Simulation summary

Calculations on monoclinic CuPdAg4 (space group C2/m) with r2SCAN+SOC yield a formation energy from the elements of 0.01 eV atom⁻¹.
Calculations on rhombohedral CaHOF (space group R3m) (biaxially strained by +0.8% in the (0001) plane) with vdW-DF3-opt2 (remark: without LO-TO splitting) yield an ω_max(Γ) of 3482 cm⁻¹.
Calculations on tetragonal Zr3AgZn2 (space group P4/mmm) (biaxially strained by +1.6% in the (001) plane, cell otherwise fixed) with HSE06 yield a density of states within about 0.2 eV of the Fermi energy of 0.534 states/eV per atom, a strain energy per atom of 7.079 meV per atom and a mean in-plane normal stress in the tension-positive convention of 3.441 GPa.
Calculations on trigonal MgZn2O3 (space group P3m1) with r2SCAN yield a cell length a of 3.227 Å, a c lattice constant of 7.875 Å, a theoretical density of 4.747 g/cm^3, a nearest-neighbor distance averaged over all atoms of 1.969 Å, a shortest O–neighbor distance in the first coordination shell of 1.962 Å and a maximum distance from O to its first-shell neighbors of 1.983 Å.
With HSE06, we obtain for orthorhombic HfZrPd2 (space group Pmmm) a cell volume per atom of 18.5 Å^3/atom.
With r2SCAN, we obtain for cubic CsGaH4 (space group F-43m) a lowest ω_opt(Γ) (< 0 if imaginary) of 73.15 cm⁻¹, a relative permittivity ε_r (electronic contribution, averaged over directions) of 2.489, a long-wavelength index of refraction (isotropic average) of 1.578 and a birefringence (n_e − n_o) of 0.000.
Calculations on tetragonal BaSc2As2 (space group I4/mmm) with r2SCAN+SOC yield a cell volume per atom of 27.1 Å^3/atom.
Calculations on BeZn3Se4 (space group I-42m) with HSE06 yield a calculated direct gap E_g,dir of 2.996 eV.
Calculations on dolomite (CaMgC2O6) with LDA yield a cell volume per atom of 10.2 Å^3/atom. In the lab, it shows a volume of 10.67 Å³/atom (diffraction).
Calculations on monoclinic CaP4 (space group P21/c) with PBEsol yield a shear modulus (VRH average) of 22.19 GPa, a VRH-averaged elastic modulus E of 58.17 GPa, a ν_H of 0.310, a longitudinal sound velocity v_l (polycrystalline) of 5.789 km s⁻¹ and a polycrystalline shear wave velocity of 3.035 km s⁻¹.
With HISS, we obtain for rhombohedral Li2ReCl6 (space group R-3) a calculated E_gap of 3.75 eV.
With LDA, we obtain for orthorhombic Al5N2P2As (space group Imm2) a calculated direct gap E_g,dir of 1.632 eV.